Compound & Symmetry & Case & Method & Formation energy [eV/atom] & observed \\
\hline
LaAlS$_3$ & Cmcm, #63 & spin polarisation off & GGA-PBE & -1.60 & - \\
Ca$_2$RhH$_5$ & I4mm, #107 & - & r²SCAN & -0.68 & - \\
CoMoAs$_2$O$_6$ & I$\bar{4}$2d, #122 & - & r²SCAN+U & -1.51 & - \\
Cu$_2$BeO$_3$ & I$\bar{4}$m2, #119 & - & HSE & -1.40 & - \\
LiIr$_2$O$_6$ & C2/c, #15 & - & r²SCAN & -0.89 & - \\
KSrUTe3 & C2/m & - & GGA-PBE & -1.12 & - \\
tetragonal yttrium oxide fluoride & - & - & r²SCAN0 & -4.28 & YOF (R-3m): formation enthalpy = -1235 kJ/mol (powder, 298 K, oxide melt drop solution calorimetry) \\
Gd$_2$MoO$_6$ & Ccce, #68 & - & GGA-PBE & -2.90 & - \\
cesium trichlorochromate(II) (CsCrCl$_3$) & Cmcm, #63 & - & HSE & -1.78 & - \\
K$_3$MnO$_3$I & P6$_3$/m, #176 & - & r²SCAN+rVV10 & -1.92 & - \\
LiYSe$_2$ & R$\bar{3}$m, #166 & - & r²SCAN+rVV10 & -1.96 & - \\
AgScSe$_2$ & P2$_1$2$_1$2$_1$, #19 & - & r²SCAN+rVV10 & -1.26 & - \\
CaGa & Cmcm, #63 & - & r²SCAN & -0.54 & - \\
Sr3PbNiO6 & R-3c & - & r²SCAN+U & -2.29 & - \\
1T-germanium disulphide & P$\bar{3}$m1, #164 & - & optB86b-vdW & -0.27 & GeS2 (P21/c): formation enthalpy = -125 kJ/mol (at 298 K, by fluorine bomb calorimetry) \\
Mn$_{16}$O$_{31}$ & Cm, #8 & - & r²SCAN+U & -1.80 & - \\